Task: estimate the r²SCAN result for Li2Si2O5 [P1].
Answer: theoretical density 2.28 g cm⁻³, ΔE vs. competing phases 57 meV per atom and cohesive energy 5.74 eV/atom
Experimentally, Li2Si2O5 (phase not stated) has a density of 2.45 g/cm³ (single crystal).

Q: What does r2SCAN+U give for BaFeSi2O6 [P4/m]?
A: The formation energy per atom is -2.9 eV/atom.

Task: estimate the HSE result for LaTiSbO6 [C2].
Answer: computed Eg 4.8 eV

Task: estimate the r2SCAN+rVV10 result for ThSiI [P-3m1].
Answer: theoretical density 7.26 g cm⁻³, ΔE vs. competing phases -59 meV per atom, cohesive energy 5.29 eV/atom and N(EF) 0.27 per eV per atom

Task: estimate the r²SCAN result for Co2GaAl4 [Cmcm].
Answer: formation energy per atom -0.4 eV/atom

Task: estimate the HSE result for Sr2NbMoO6 [P21/c].
Answer: computed min. direct gap 1.54 eV

Q: What does r²SCAN give for MoBi2 [I4/mcm]?
A: The theoretical density is 12.01 g cm⁻³, the ΔE vs. competing phases is 429 meV per atom, the cohesive energy is 2.97 eV/atom and the N(EF) is 0.72 per eV per atom.

Q: What does r2SCAN+rVV10 give for BaAgCu2O4 [Cmmm]?
A: The theoretical density is 5.98 g cm⁻³, the cohesive energy is 4.31 eV/atom and the N(EF) is 0.119 per eV per atom.

Q: What does HSE06+D3 give for Hf2SeS5 [Pm]?
A: The computed min. direct gap is 1.55 eV, the theoretical density is 6.13 g cm⁻³ and the ΔE vs. competing phases is 33 meV per atom.

Task: estimate the r2SCANh result for MgBe3Se4 [I-42m].
Answer: computed Eg 3.7 eV

Q: What does r²SCAN give for BaTlPb [P3m1]?
A: The average volume per atom is 37 Å³/atom.

Task: estimate the r²SCAN result for LiFe6Zn2Ge4 [P6/mmm].
Answer: formation energy per atom 0.0 eV/atom

Q: What does r²SCAN give for Li3N [R3m]?
A: The average volume per atom is 9 Å³/atom.
Measurements on Li3N (P6/mmm) find a volume of 11.36 Å³/atom (diffraction).

Q: What does r2SCAN+U+rVV10 give for CoWI5 [C2/m]?
A: The net magnetic moment μ is 0.0 Bohr magnetons per atom.

Q: What does r2SCAN+U give for La2CoTiO6 [C2/m]?
A: The net magnetic moment μ is 0.0 Bohr magnetons per atom.

Q: What does r²SCAN give for Ba(OCN)I [Pnma]?
A: The formation energy per atom is -1.5 eV/atom.